Simulation summary

According to GGA-PBEsol, RhSn (space group P213) (remark: doubtful: the pseudopotential, basis or grid may have caused an error) has a mean atomic volume of 17.8 A^3/atom. Experimentally, it has a volume of 16.92 Å³/atom (diffraction).

At the r²SCAN level, β-lithium aluminide (space group Fd-3m) shows a mean atomic volume of 16.0 A^3/atom.